Computed values

1. columbite-(Mn) (MnNb₂O₆): HSE volume 12 Å³/atom [expt.: volume 11.73 Å³/atom (diffraction)]
2. inverse trirutile Cr₂WO₆: HSE computed band gap 2.8 eV
3. YScO₃ (Ibca): HSE computed minimum direct band gap 5.64 eV
4. Sr2PO3N (Pnma): r²SCAN density ρ 4.57 g cm⁻³, energy relative to competing phases -46 meV/atom, energy of cohesion 5.53 eV atom⁻¹